First-principles data

ordered W0.25Mo0.75S2 [No. 44], [001] axis strained uniaxially by -2%
functional: rev-vdW-DF2
volume: 17.7 Å3/atom

Mn3PtN [No. 115]
functional: r2SCAN
volume: 12.5 Å3/atom
experiment: Mn3PtN (Pm-3m): volume = 12.53 Å³/atom (diffraction)